| Crystal | Space group | System | Theory | Remark | Result | expt. |
|---|---|---|---|---|---|---|
| InCuBaF7 | C2/c, no. 15 | - | r²SCAN+U | - | mass per unit volume 5.25 g cm⁻³; energy above the convex hull of competing phases 10 meV atom⁻¹ | - |
| PbMg2SiAs4 | I-4, no. 82 | - | r²SCAN+rVV10 | - | κ_L along the highest-κ direction at 300 K (r2SCAN, BTE) 8.76 W/mK; relative increase in κ_ph at T = 300 K with all elements monoisotopic (r²SCAN including dispersion forces) 0.72 % | - |
| V2CaO5 | Pmmn, no. 59 | - | Boltzmann equation in the hybrid HSE06 | - | coherence fraction κ_C/κ_L at 300 K (HSE06, BTE) 5.72 %; average phonon broadening relative to mode frequency at 300 K from the BTE with the HSE06 hybrid functional 1.83 % | - |
| indium disilicate | P2_1/c, no. 14 | - | DFT-r2SCAN | without LO-TO splitting | highest-frequency Γ mode without LO–TO splitting 1199 cm^-1 | In2Si2O7 (C2/m): highest zone-centre phonon 1175 cm⁻¹ (infrared spectroscopy) |
| AuBiO2 | P2_1/m, no. 11 | - | DFT-HSE06 | - | theoretical energy band gap 2.02 eV | - |
| CdHg3Te4 | P-43m, no. 215 | - | Boltzmann equation in r²SCAN+rVV10 | without scattering by electrons | κ_L,max/κ_L,min at 300 K (r2SCAN, BTE) 1.00; lattice thermal conductivity along the least conductive direction at 300 K (BTE, r2SCAN) 0.57 W/mK; isotropic average of the lattice thermal conductivity tensor at 300 K (Boltzmann transport, r2SCAN meta-GGA) 0.57 W/mK | - |
| VMg2N3 | Cmc2_1, no. 36 | temperature: 300, mass of: V, mass: 74.9 | Boltzmann equation in the hybrid HSE06, with V's mass set to 74.9 | - | orientationally averaged κ_ph at T = 300 K from the BTE with HSE06 force constants and an artificial mass for one element 33.12 W/mK; lattice thermal conductivity along the most conductive direction at 300 K from the Boltzmann transport equation (HSE06, atomic mass of one element changed) 35.41 W/mK; HSE06 Boltzmann-transport lattice thermal conductivity κ_l along the poorest-conducting direction at 300 K after mass substitution on one element 30.05 W/mK; phonon thermal conductivity anisotropy (highest/lowest direction) at 300 K from the Boltzmann equation in HSE06, with mass substitution on one element 1.18; average κ_L without isotope scattering at 300 K (HSE06 BTE, one element's mass modified) 33.87 W/mK; mean relative phonon linewidth at 300 K (BTE, HSE06, one element's mass changed) 0.82 % | - |
| monoclinic neodymium niobate | - | - | DFT-r2SCAN | - | formation enthalpy -3.40 eV/atom | - |
| digallium pentatelluride | I4/m, no. 87 | - | r²SCAN+rVV10 | - | lattice thermal conductivity along the a axis at 300 K from the Boltzmann transport equation with r2SCAN 2.54 W/mK; κ_lat,b (300 K, BTE, r2SCAN) 2.54 W/mK; c-axis lattice thermal conductivity at 300 K from the Boltzmann transport equation with r2SCAN 4.28 W/mK; phonon MFP at 50% of cumulative κ_L at 300 K from the Boltzmann transport equation with r2SCAN 55.5 nm; κ_L (avg., isotopically pure, 300 K, r2SCAN-BTE) 3.18 W/mK; four-phonon (4ph) share of scattering among the phonons responsible for heat transport at 300 K from the Peierls–Boltzmann equation in r2SCAN 7.0 % | - |
| Fe3Zr | Pm-3m, no. 221 | - | DFT-r2SCAN | - | total magnetic moment per atom 1.45 μ_B/atom | - |
| Sn3Zr5 | P6_3/mcm, no. 193 | - | r²SCAN+rVV10 | - | ratio of the second-largest to the largest principal plasma energy 0.68; solar absorptance of a flat surface 48 %; visible light transmittance of a film 10 nm thick 23 %; Q_LSP (−ε′/ε″) at 633 nm 0.00; reflectance at 633 nm 53 %; reflectance difference between polarizations at 633 nm 11 points | - |
| Sn2AgTh | I4/mmm, no. 139 | - | Eliashberg theory (on r²SCAN's linear response, with PBEsol's spin-orbit correction) | - | electron–phonon coupling constant times mean square phonon energy 50.1 meV²; logarithmic average phonon frequency ω_log in r2SCAN, including any spin-orbit correction 8.4 meV | - |
| palladium(II) selenide | P4_2/m, no. 84 | (121) slab | DFT-r2SCAN | - | VBM depth below vacuum 5.58 eV | - |
| CsCl-type OsHf | - | - | DFT-r2SCAN | - | mass per unit volume 17.93 g cm⁻³; energy above the convex hull of competing phases -236 meV atom⁻¹; E_coh per atom 8.01 eV/atom; density of states at the Fermi energy 0.13 per eV per atom | - |
| InCoHf2 | C2/m, no. 12 | - | the bands' velocities (r²SCAN, with PBEsol's spin-orbit correction) | - | plasma frequency (r2SCAN, with any SOC correction) 3.42 eV | - |
| Zr2GeTe | P6_3/mmc, no. 194 | (10-10) slab | r²SCAN+rVV10 | - | surface energy γ 1.36 J/m² | - |